Simulation summary

RPBE gives rock salt barium oxide (space group Fm-3m) (remark: without LO-TO splitting) a top zone-centre optical mode of 48 cm-1. As measured, it has a highest zone-centre phonon of 146 cm⁻¹ (infrared TO mode).

r2SCAN+rVV10 predicts that zinc-blende CdTe (space group F-43m) (remark: without LO-TO splitting) has a top zone-centre optical mode of 140 cm-1. Experiment gives it a highest zone-centre phonon of 141 cm⁻¹ (Raman scattering).

HSE06+D3 gives orthorhombic bismuth sulfide (remark: without LO-TO splitting) a top zone-centre optical mode of 318 cm-1.

r2SCAN-L gives strontiofluorite (strontium fluoride) (remark: without LO-TO splitting) a top zone-centre optical mode of 289 cm-1. Measurements on it find a highest zone-centre phonon of 383 cm⁻¹ (fluorite, 300 K).

BEEF-vdW gives pyrophanite (manganese titanate) (remark: without LO-TO splitting) a top zone-centre optical mode of 632 cm-1. As measured, it has a highest zone-centre phonon of 684 cm⁻¹ (ilmenite, ceramic, 300 K, Raman spectroscopy).

revTPSS predicts that calomel (mercurous chloride) (remark: without LO-TO splitting) has a top zone-centre optical mode of 266 cm-1. As measured, it has a highest zone-centre phonon of 279 cm⁻¹ (Raman and infrared spectroscopy).

r2SCAN+rVV10 predicts that ceria (CeO2) (remark: without LO-TO splitting) has a top zone-centre optical mode of 442 cm-1. When it is measured, the highest zone-centre phonon is 464 cm⁻¹ (cubic fluorite, ceramic, 300 K, Raman scattering).

revPBE predicts that orthorhombic aluminum tungstate (remark: without LO-TO splitting) has a top zone-centre optical mode of 1008 cm-1.

DFT-PBE predicts that double perovskite cesium sodium iron chloride (remark: without LO-TO splitting) has a top zone-centre optical mode of 266 cm-1. Experiment gives it a highest zone-centre phonon of 299.7 cm⁻¹ (single crystal, 110 K, polarised Raman scattering).

SCAN gives B1 sodium bromide (remark: without LO-TO splitting) a top zone-centre optical mode of 146 cm-1. In the lab, NaBr (Fm-3m) shows a highest zone-centre phonon of 135 cm⁻¹ (film, far-infrared transmission).

DFT-HSE06 gives lithium trivanadate (space group P21/m) (remark: without LO-TO splitting) a top zone-centre optical mode of 1115 cm-1.

vdW-DF3-opt2 gives rhombohedral chromium tribromide (remark: without LO-TO splitting) a top zone-centre optical mode of 293 cm-1. Experimentally, CrBr3 (R-3) has a highest zone-centre phonon of 278 cm⁻¹ (rhombohedral BiI3 type, single crystal, Raman spectroscopy).